Computed values

[MS2] CdZnSSe (space group Pmm2, no. 25), ε = +1.6% along [001], all other strain components zero: calculated smallest valence-to-conduction band gap at the same k-point = 1.145 eV [observed: Cd0.5Zn0.5S0.5Se0.5 (wurtzite, P63mc): band gap = 2.43 eV (film, 300 K, optical transmission)]